Simulation summary

Ti2Pt2TlSb (I-42d)
functional: PET-OMat-S (machine-learned potential)
lowest q = 0 optical phonon frequency ν_opt (minus sign if imaginary): 62.82 cm^-1
average κ_L at room temperature: 8.421 W/m-K
lattice thermal conductivity κ_⊥ (normal to c) at room temperature: 8.588 W/m-K
lattice thermal conductivity κ_L along c at room temperature: 8.088 W/m-K
orientation-averaged phonon thermal conductivity at room temperature for isotopically pure material: 8.523 W/m-K

2H-SnS2, +1.6% uniaxial strain parallel to [11-20]
functional: r2SCAN+D3(BJ)
lowest q = 0 optical phonon frequency ν_opt (minus sign if imaginary): 200.0 cm^-1
average κ_L at room temperature: 10.71 W/m-K
lattice thermal conductivity κ_⊥ (normal to c) at room temperature: 15.00 W/m-K
lattice thermal conductivity κ_L along c at room temperature: 2.125 W/m-K
orientation-averaged phonon thermal conductivity at room temperature for isotopically pure material: 10.92 W/m-K
measured: SnS2 (P-3m1): thermal conductivity 3.45 W/(m K) (nanostructure, 16 nm, in the basal plane, 295 K, microfabricated thermoelectric measurement platform)

Mg2CdHgSe4 (Pm)
functional: DFT (PBEsol)
lowest q = 0 optical phonon frequency ν_opt (minus sign if imaginary): 20.86 cm^-1

Ba2Cu2In (Immm)
functional: DFT (PBEsol)
lowest q = 0 optical phonon frequency ν_opt (minus sign if imaginary): 68.87 cm^-1

YLaSi2 (Pmc21)
functional: DFT (PBEsol)
lowest q = 0 optical phonon frequency ν_opt (minus sign if imaginary): 94.70 cm^-1
electron-phonon interaction constant lambda: 0.326
electron mean free path at room temperature: 4.678 nm

Mg2C3 (Pnnm)
functional: DFT (r2SCAN)
lowest q = 0 optical phonon frequency ν_opt (minus sign if imaginary): 109.5 cm^-1
ε_∞ (isotropic average): 5.148
n_avg (long-wavelength limit, mean over directions): 2.269

LaHgSbO (P4/nmm), at the lattice parameters of LaHgAsO
functional: DFT (r2SCAN)
lowest q = 0 optical phonon frequency ν_opt (minus sign if imaginary): 48.96 cm^-1

Ag2ZnPbS4 (I-42m), external pressure of 3 GPa
functional: DFT (r2SCAN)
lowest q = 0 optical phonon frequency ν_opt (minus sign if imaginary): 30.50 cm^-1

MgCdZnTeO6 (R3)
functional: r2SCAN+D3(BJ)-ATM
lowest q = 0 optical phonon frequency ν_opt (minus sign if imaginary): 115.9 cm^-1
ε_∞ (isotropic average): 3.836
n_avg (long-wavelength limit, mean over directions): 1.958
birefringence (n_e − n_o): -0.058

HfTaAl2 (Cmmm), at the lattice parameters of TiTaAl2
functional: DFT (PBEsol)
lowest q = 0 optical phonon frequency ν_opt (minus sign if imaginary): 82.20 cm^-1
electron-phonon interaction constant lambda: 0.554
electron mean free path at room temperature: 7.348 nm

Mg3Zn2Cu (Cmmm), at the lattice parameters of Mg3Au2Cu
functional: PET-OMat-S (machine-learned potential)
lowest q = 0 optical phonon frequency ν_opt (minus sign if imaginary): 26.74 cm^-1

Mg2InPN4 (Pmn21)
functional: DFT (PBEsol)
lowest q = 0 optical phonon frequency ν_opt (minus sign if imaginary): 106.8 cm^-1
ε_∞ (isotropic average): 5.108
n_avg (long-wavelength limit, mean over directions): 2.260

MgZn2Cl6 (C2/m)
functional: r2SCAN+D3(BJ)
lowest q = 0 optical phonon frequency ν_opt (minus sign if imaginary): 63.62 cm^-1

Rb2LiIrCl6 (I4/m)
functional: DFT (r2SCAN)
remark: doubtful
lowest q = 0 optical phonon frequency ν_opt (minus sign if imaginary): 27.71 cm^-1

MnAl (P4/mmm)
functional: rVV10
lowest q = 0 optical phonon frequency ν_opt (minus sign if imaginary): 331.5 cm^-1

Sr2CaInN (P4/mmm)
functional: DFT (PBEsol)
lowest q = 0 optical phonon frequency ν_opt (minus sign if imaginary): 73.83 cm^-1
e-ph resistivity at room temperature (I ∥ ab): 114.6 μΩ·cm
c-axis resistivity due to electron-phonon scattering at room temperature: 82.39 μΩ·cm
electron-phonon interaction constant lambda: 0.524
electron mean free path at room temperature: 2.810 nm